Simulation summary

At the optB88-vdW level, tetragonal BiOBr (space group P4/nmm) shows a volume of 21.6 Å³/atom. Measurements on it find a volume of 20.64 Å³/atom (diffraction). At the optB88-vdW level, Ba2BiInSe5 (space group Cmc21) shows a formation energy of -1.30 eV/atom.